Simulation summary

crystal & symmetry & system & expt. & method & cell volume per atom [Å^3/atom] \\
\hline
hexagonal ZnTe & P6$_3$mc & - & volume = 27.59 Å³/atom (diffraction) & PBEsol & 28 \\
gallium aluminum antimonide (GaAlSb$_2$) & P-4m2 & -1.2% biaxial strain in the (001) plane & - & rSCAN & 29 \\
B2 MgLa & Pm-3m & -2% uniaxial strain along [001] & unstrained MgLa (Pm-3m): volume = 31.05 Å³/atom (diffraction) & PBE & 31 \\
Nb6InSn & Pm-3 & - & - & PET-OMAD-S (machine-learned potential) & 18 \\
MgCdSe2 & P-4m2 & - & - & PET-MAD-S 1.6 (machine-learned potential) & 27 \\
ε-TiH$_2$ & I4/mmm & - & volume = 7.25 Å³/atom (diffraction) & PBE & 7 \\
Al4P3N & P-43m & - & - & LDA & 17 \\
rock-salt SrO & Fm-3m & - & volume = 17.01 Å³/atom (diffraction) & PET-OMat-S (machine-learned potential) & 18 \\
HfTiC & R3m & - & - & PBEsol & 14 \\
CsAu intermetallic & Pm-3m & -0.5% biaxial strain in the (001) plane & unstrained CsAu (Pm-3m): volume = 38.60 Å³/atom (293 K, diffraction) & PET-OMat-S (machine-learned potential) & 42 \\
rock-salt ZrP & - & - & volume = 18.30 Å³/atom (diffraction) & PBEsol & 18 \\
θ-Al$_2$Cu & - & at 1.5 GPa & Al2Cu (I4/mcm) at ambient pressure: volume = 14.96 Å³/atom (diffraction) & PET-OMAD-S (machine-learned potential) & 14 \\
Pd$_3$Pb intermetallic & Pm-3m & - & volume = 16.16 Å³/atom (diffraction) & vdW-DF & 19 \\
Ba & Im-3m & -2.4% uniaxial strain along [111] & unstrained Ba (Im-3m): volume = 62.50 Å³/atom (5 K, diffraction) & r²SCAN & 64 \\
HfNbC2 & P4/nmm & 2 + 2 superlattice & - & PBEsol & 12 \\
Sc$_4$As$_3$P & Pm-3m & - & - & PET-OMAD-S (machine-learned potential) & 19 \\